DFT results

As measured, ZnS (F-43m) has a highest zone-centre phonon of 278 cm⁻¹ (at 16 K, by Raman scattering). When ZnS (P6422, hexagonal) is calculated with PBE (remark: without LO-TO splitting), the top zone-centre optical mode is 316 cm^-1.
In experiments on AlSb (sphalerite, F-43m), the band gap is 1.6 eV (298 K). We ran PBEsol+D3 on wurtzite AlSb and found that its theoretical E_gap is 1.09 eV.
We ran rev-vdW-DF2 on a sheet of SnGeSb4Te8 (+2% uniaxial strain along a shortest lattice vector, other dimensions held) and found that its hole effective mass (harmonic mean over directions) is 0.436 m_e.
When Ba3Ag2 (R-3, rhombohedral) (+1% uniaxial strain along [11-20]) is calculated with MACE-MPA-0 (machine-learned potential), the E_strained − E_unstrained is 0.201 meV/atom and the uniaxial stress (+ tensile, − compressive) is 0.155 GPa.
When an atomically thin sheet of TiMo3S6Se2 (+3% biaxial strain in its plane) is calculated with PBE, the E_strained − E_unstrained is 20.42 meV/atom and the average in-plane stress (tensile positive) is 3.502 N/m.
We ran PBE on MgHg3SeTe3 (P4/mmm, tetragonal) and found that its theoretical E_gap is 0.00 eV.
We ran PBE on YSc2N3 (C2/m) (C2/m order with 50% unlike pairs) and found that its atomic volume is 12.6 Å3/atom.
When Ni3Ag3Sn2 (P4mm) (at 10 GPa) is calculated with PBE, the lattice parameter a is 3.139 Å, the c lattice constant is 12.22 Å, the ρ is 10.17 g cm⁻³, the average distance from each atom to its closest neighbor is 2.649 Å and the average distance from the Ni site to its first coordination shell is 2.788 Å.
When Al3PAsSb (Cm) (+4.5% biaxial strain in the (001) plane, other dimensions held) is calculated with SevenNet-l3i5 (machine-learned potential), the E_strained − E_unstrained is 40.25 meV/atom and the mean biaxial stress (tension positive) is 5.247 GPa.
We ran HSE06 on VZrN2Cl (F222, orthorhombic) and found that its maximum local spin moment is 1.452 μ_B.
When ZnCd3O4 (alloy, Fm-3m) is measured, the optical gap is 2.8 eV. We ran PBE on ZnCd3O4 (P-43m) and found that its theoretical E_gap is 0.00 eV.
We ran r2SCAN on Al4PBi2Sb (P3m1, trigonal) and found that its theoretical E_gap is 0.00 eV.
We ran PBE on MgPbGe2N4 (Cm) and found that its electron effective mass is 0.58 m_e.
When RbKBrI (P4/mmm, tetragonal) is calculated with PBE, the elastic-constant Debye temperature TD is 129.6 K.
We ran r2SCAN on Sr2FeCuO6 (Fm-3m) (+2.4% uniaxial strain along [111]) and found that its theoretical E_gap is 0.00 eV.
We ran PET-OMAD-S (machine-learned potential) on In2Ga2PSb3 (P3m1, trigonal) and found that its GH is 24.29 GPa, its Hill-averaged Young's modulus is 62.55 GPa, its elastic constant C11 is 81.21 GPa, its elastic constant C12 is 37.03 GPa, its elastic constant C13 is 25.45 GPa and its elastic constant C33 is 104.2 GPa.
When MnFePtNi (Pmmm, orthorhombic) (-1.5% biaxial strain in the (010) plane) is calculated with PBEsol (remark: not the ground state), the theoretical E_gap is 0.00 eV.
We ran PBEsol on Na2LiNbO4 (P-6m2, hexagonal) (remark: doubtful) and found that its DOS within ~0.2 eV of EF is 0.423 states/eV per atom.
We ran PBE on Sn2Si4CGe5 (P3m1, trigonal) and found that its DOS within ~0.4 eV of EF is 0.139 states/eV per atom.
We ran PBE+U on SrFe2As2O8 (R-3, rhombohedral) and found that its lattice parameter a is 5.071 Å and its c lattice constant is 22.98 Å.
We ran BLYP on V2NiGaN (P4/mmm) (on the lattice of Mn2NiGaN) and found that its DOS within ~0.2 eV of EF is 0.581 states/eV per atom and its maximum local spin moment is 0.000 μ_B.
We ran HSE06@PBE on Cd2Zn2S3Se (P3m1, trigonal) (+1.2% uniaxial strain along [1-100]) and found that its theoretical minimum direct band gap is 1.621 eV.
We ran HSE06@PBE on Zn2Hg2S3Se (Pmm2, orthorhombic) (+1.6% uniaxial strain along [100]) and found that its theoretical E_gap is 1.15 eV.
When Ga6PAs2Sb3 (Pm, monoclinic) (+0.5% uniaxial strain along [010]) is calculated with PBEsol, the largest P–ligand distance in the first coordination shell is 2.471 Å.